{"formula": "YbSnWO6", "sg": "P4mm", "case": "at 6 GPa", "xc": "LDA", "theoretical band gap [eV]": 0.00}
{"formula": "Al2Ga3InP6", "sg": "Cm", "xc": "PBE0@PBE", "theoretical band gap [eV]": 2.72}
{"formula": "WPbLi2O6", "sg": "P4/m", "xc": "r2SCAN+rVV10", "theoretical band gap [eV]": 0.62}
{"formula": "InSc3N4", "sg": "C2/m", "case": "at 6 GPa", "xc": "r²SCAN", "theoretical band gap [eV]": 1.35}
{"formula": "Mg3AsH3", "sg": "Pm-3m", "case": "on the lattice of Mg3PH3", "xc": "HSE06@PBE", "theoretical band gap [eV]": 3.03}
{"formula": "rhombohedral boron nitride", "experiment": "optical gap = 5.95 eV (3-layer polytype, 8 K, micro-photoluminescence)", "xc": "GW (G0W0 from PBE)", "theoretical band gap [eV]": 5.71}
{"formula": "TiTaSi2", "sg": "Cmmm", "case": "on the lattice of ZrTiSi2", "xc": "LDA (VWN)", "theoretical band gap [eV]": 0.00}
{"formula": "cubic potassium hexabromorhenate(IV)", "case": "+2.4% biaxial strain in the (001) plane", "xc": "HSE06@PBE", "remark": "not the ground state", "theoretical band gap [eV]": 2.44}
{"formula": "Cd7S4Se3", "sg": "R3m", "xc": "B3LYP", "theoretical band gap [eV]": 1.82}
{"formula": "gallium(II) telluride", "sg": "R3m", "experiment": "GaTe (monoclinic layered, C2/m): band gap = 1.66 eV (photoluminescence)", "xc": "GW (G0W0 from PBE)", "theoretical band gap [eV]": 1.03}
{"formula": "SnGeO4", "sg": "Cmmm", "case": "-0.8% uniaxial strain along [100]", "xc": "PBE", "theoretical band gap [eV]": 0.68}
{"formula": "PbGeCl2I2", "sg": "R-3m", "xc": "LDA", "theoretical band gap [eV]": 1.11}
{"formula": "AlGaPSb", "sg": "R3m", "xc": "PBE+D3", "theoretical band gap [eV]": 0.00}
{"formula": "GeSc4Te7", "sg": "P-3m1", "xc": "HSEsol", "theoretical band gap [eV]": 1.07}
{"formula": "NbIr2BiS8", "sg": "Pmn21", "case": "+2% biaxial strain in the (001) plane", "xc": "r2SCAN+D3(BJ)", "remark": "doubtful: the gap is so narrow that the bands may be crossed or inverted", "theoretical band gap [eV]": 0.07}
{"formula": "Sr2MnCoO6", "sg": "Fm-3m", "case": "-2.4% uniaxial strain along [110], other dimensions held", "xc": "PBE", "theoretical band gap [eV]": 0.00}
{"formula": "Ni2NbHf", "sg": "P4/mmm", "case": "at 3 GPa", "xc": "PBE", "theoretical band gap [eV]": 0.00}
{"formula": "PtIrSi2", "sg": "P21/m", "case": "+1.5% biaxial strain in the (100) plane, other dimensions held", "xc": "PBEsol", "theoretical band gap [eV]": 0.00}
{"formula": "InScN2", "sg": "C2/m", "case": "+2.25% shear strain between [001] and [010]", "xc": "optB88-vdW", "theoretical band gap [eV]": 1.49}
{"formula": "TaVO4", "sg": "I41md", "xc": "r²SCAN", "theoretical band gap [eV]": 0.46}
{"formula": "orthorhombic barium titanium oxide", "case": "-1.6% biaxial strain in the (001) plane", "experiment": "unstrained BaTiO3 (tetragonal, P4mm): band gap = 3.3 eV", "xc": "GW (G0W0 from PBE)", "remark": "doubtful: the step to a band edge, which was taken from another method's bands, may not hold here", "theoretical band gap [eV]": 3.68}
{"formula": "Ni3Sb2PBr", "sg": "C2", "case": "+2.25% uniaxial strain along [100]", "xc": "PBEsol", "theoretical band gap [eV]": 0.00}
{"formula": "HgCdTe2", "sg": "P-6m2", "xc": "LDA", "remark": "doubtful: it relaxed to a cell whose proportions differ from the given one's by over 8%", "theoretical band gap [eV]": 0.00}
{"formula": "SbB3N4", "sg": "Pmm2", "case": "at 1.5 GPa", "xc": "LAK", "theoretical band gap [eV]": 0.00}
{"formula": "TaRhS4", "case": "sheet", "xc": "HSEsol", "theoretical band gap [eV]": 0.99}
{"formula": "In2SeS", "case": "freestanding sheet, +1.5% biaxial strain in its plane", "xc": "HSE06@PBE", "theoretical band gap [eV]": 2.00}
{"formula": "Pd2ThSi2", "sg": "I4/mmm", "case": "+0.8% biaxial strain in the (001) plane", "xc": "LAK", "theoretical band gap [eV]": 0.00}
{"formula": "Hf2AgLaO6", "sg": "P4/mmm", "case": "at 8 GPa", "xc": "PBE", "theoretical band gap [eV]": 1.64}
{"formula": "ZnCd3S4", "sg": "Cm", "case": "+2.4% uniaxial strain along [100], other dimensions held", "xc": "SCAN", "theoretical band gap [eV]": 1.52}
{"formula": "tetragonal SrHfO3", "sg": "I4/mcm", "experiment": "SrHfO3 (cubic perovskite, Pm-3m): band gap = 6.1 eV", "xc": "HSE06@PBE", "theoretical band gap [eV]": 5.95}
{"formula": "GeTeO4", "sg": "Cmmm", "xc": "HSE06@PBE", "theoretical band gap [eV]": 1.34}
{"formula": "rock-salt germanium monoselenide", "experiment": "GeSe (Pnma): band gap = 1.13 eV (single crystal, room-temperature absorption)", "xc": "RPBE", "remark": "doubtful: the k-points may have missed a band edge, or a crossing of bands", "theoretical band gap [eV]": 0.38}